{"compound": "Ta4CoP", "space_group": "I422", "method": "DFT-PBEsol", "calculated electronic band gap [eV]": 0.00}
{"compound": "triclinic GaB₄As₃PSb", "space_group": "P1, No. 1", "system": "-2.4% uniaxial deformation along [100]", "method": "DFT-HSE06", "calculated electronic band gap [eV]": 1.33}
{"compound": "triclinic PN", "space_group": "P1, No. 1", "method": "HSE06+D3(BJ)", "calculated electronic band gap [eV]": 2.65}
{"compound": "delta-Al3Ni2", "space_group": "P-3m1", "system": "-3% uniaxial strain along [11-20], other dimensions held", "method": "DFT-PBEsol", "calculated electronic band gap [eV]": 0.00}
{"compound": "monoclinic AlY₃GeO₈", "space_group": "Cm, No. 8", "method": "DFT-HSE06", "calculated electronic band gap [eV]": 4.39}
{"compound": "monoclinic Ag₃In₂GaTe₆ (silver indium gallium telluride)", "space_group": "C2, No. 5", "method": "DFT-HSE06", "calculated electronic band gap [eV]": 0.64}
{"compound": "trigonal HgLiSBr", "space_group": "P3m1, No. 156", "method": "MN12-SX", "calculated electronic band gap [eV]": 1.25}
{"compound": "Cr6ZnSi", "space_group": "P4/mmm", "method": "DFT-PBEsol", "remark": "doubtful", "calculated electronic band gap [eV]": 0.00}
{"compound": "monoclinic HgCs₂GeS₄", "space_group": "C2, No. 5", "system": "using the Cs₂HgSnS₄ cell parameters", "method": "DFT-HSE06", "calculated electronic band gap [eV]": 2.88}
{"compound": "monoclinic MgV₂Te₄ (magnesium vanadium telluride)", "space_group": "C2/m, No. 12", "method": "vdW-DF2", "remark": "doubtful: the gap is so narrow that the bands may be crossed or inverted", "calculated electronic band gap [eV]": 0.13}
{"compound": "InAl2NP2", "space_group": "Imm2", "system": "at 8 GPa", "method": "MN15", "calculated electronic band gap [eV]": 3.48}
{"compound": "rhombohedral BN", "system": "P = 4.5 GPa", "lab value": "BN (3-layer polytype, R3m) at ambient pressure: optical gap 5.95 eV (8 K, micro-photoluminescence)", "method": "DD-r2SCANH", "calculated electronic band gap [eV]": 6.06}
{"compound": "orthorhombic intermetallic TaPt₂", "space_group": "Cmcm, No. 63", "system": "-1.5% uniaxial deformation along [100]", "method": "DFT-HSE06", "calculated electronic band gap [eV]": 0.00}
{"compound": "rhombohedral HgCd₃S₂Se₂", "space_group": "R3m, No. 160", "method": "r2SCAN+D3(BJ)-ATM", "calculated electronic band gap [eV]": 0.52}
{"compound": "monoclinic Ac₂YTl₃Te₆ (actinium yttrium thallium telluride)", "space_group": "C2/m, No. 12", "system": "(010) plane strained biaxially by +2%", "method": "DFT-r2SCAN", "calculated electronic band gap [eV]": 1.55}
{"compound": "monoclinic Be₂ZnSe₃ (beryllium zinc selenide)", "space_group": "Cc, No. 9", "system": "(001) plane strained biaxially by +2.4%", "method": "TASK", "calculated electronic band gap [eV]": 3.88}